{"formula": "Au4Ag3", "sg": "Immm", "xc": "EAM (force field)", "lowest optical phonon at the zone centre (negative if imaginary) [cm⁻¹]": 34.31}
{"formula": "B2 CoFe", "case": "ε_biax = +3% in the (110) plane", "xc": "r2SCAN", "mean in-plane stress, positive in tension [GPa]": 10.88}
{"formula": "TlAlO2", "sg": "Ima2", "experiment": "TlAlO2 (R-3m): volume 14.90 Å³/atom (diffraction)", "xc": "HSE06", "volume [Å³/atom]": 15}
{"formula": "Rb2Li2ZrTe4", "sg": "C222", "xc": "r2SCAN", "remark": "without LO-TO splitting", "highest zone-center phonon frequency [cm-1]": 363}
{"formula": "Fe3Ni7", "sg": "C2/m", "case": "ε_biax = +4.5% in the (001) plane", "xc": "MEAM (force field)", "volume [Å³/atom]": 12}
{"formula": "AgCu8", "sg": "P-31m", "case": "-0.5% uniaxial strain along [1-100]", "xc": "GFN1-xTB (tight binding)", "volume [Å³/atom]": 14}
{"formula": "SnSi5C6", "sg": "P-4m2", "xc": "HLE17", "remark": "doubtful", "hole mass (harmonic mean over directions) [m_e]": 0.826}
{"formula": "C12H12Br2Cl2CuN2", "sg": "P-1", "case": "ε_biax = +3% in the (001) plane", "xc": "HSE06+D3", "net magnetic moment [μB/atom]": 0.0}
{"formula": "Mg2Ti4CN", "sg": "P-3m1", "xc": "HSE06", "remark": "doubtful: it includes the strain energy of another functional's geometry", "formation energy [eV/atom]": -0.8}
{"formula": "Ca6HfS8", "sg": "Fm-3m", "case": "uniaxial strain ∥ [111]: -3%", "xc": "r2SCAN", "hole mass (harmonic mean over directions) [m_e]": 0.648, "energy relative to the unstrained cell [meV/atom]": 5.594, "uniaxial stress, positive in tension [GPa]": -2.380}
{"formula": "SrLa2Al2Ge4", "sg": "P-1", "case": "P-1 order", "xc": "PET-MAD-S 1.6 (machine-learned potential)", "shear modulus (Hill average) [GPa]": 30.57, "Young's modulus (Hill average) [GPa]": 78.52, "highest zone-centre vibration of the computed cell [cm⁻¹]": 314.5, "energy relative to the Cm order [meV/atom]": -0.467, "Poisson's ratio (Hill average)": 0.284, "longitudinal speed of sound in a polycrystal [km/s]": 4.265}
{"formula": "ZnHgSSe", "sg": "P3m1", "xc": "HSE06", "formation energy [eV/atom]": -0.6}
{"formula": "Fe3Pt", "sg": "P2/m", "xc": "PET-OMat-S (machine-learned potential)", "lowest optical phonon at the zone centre (negative if imaginary) [cm⁻¹]": 86.71}
{"formula": "MnPd6In", "sg": "Cmmm", "xc": "r2SCAN", "density of states within about 0.4 eV of the Fermi level [states/eV per atom]": 0.672, "spin polarisation near the Fermi level [%]": -4.93, "largest spin moment on one atom [μB]": 4.177}
{"formula": "Mo4WAl", "sg": "C2/m", "case": "ε_biax = +1% in the (001) plane", "xc": "HSE06", "theoretical band gap [eV]": 0.0}
{"formula": "AlYZn2", "sg": "Fm-3m", "xc": "PBEsol", "volume [Å³/atom]": 18}
{"formula": "CdCl3", "sg": "C2", "xc": "PBEsol", "formation energy [eV/atom]": -0.8}
{"formula": "LaScO3", "sg": "P2/c", "xc": "HISS", "mean electron effective mass [m_e]": 1.17}
{"formula": "Mn6FeGaC2", "sg": "Fm-3m", "xc": "MACE-MPA-0 (machine-learned potential)", "formation energy [eV/atom]": -0.1}
{"formula": "C6HBr2N3O6", "sg": "C2", "case": "at 1.5 GPa", "xc": "DD-RSH-CAM", "theoretical band gap [eV]": 4.9}
{"formula": "Mg2Ta2O7", "sg": "Fd-3m", "xc": "r2SCAN", "volume [Å³/atom]": 12}
{"formula": "Ti2GaAl3", "sg": "R-3m", "case": "lattice fixed to that of Hf2GaAl3", "xc": "r2SCAN", "bulk modulus [GPa]": 87}
{"formula": "Au3In2", "sg": "P-3m1", "case": "ε_biax = +1.6% in the (10-10) plane", "experiment": "unstrained Au3In2 (P-3m1): a = 4.537, c = 5.659 Å (X-ray diffraction)", "xc": "r2SCAN", "lattice constant c [Å]": 5.830, "density [g/cm³]": 12.79, "mean distance to the nearest neighbour [Å]": 2.783, "shortest distance from Au to its first shell of neighbours [Å]": 2.758, "longest distance from Au to its first shell of neighbours [Å]": 3.025, "strain normal to the (10-10) plane [%]": -2.678}
{"formula": "Zn4Hg2S5Se", "sg": "P3m1", "xc": "r2SCAN", "volume [Å³/atom]": 22}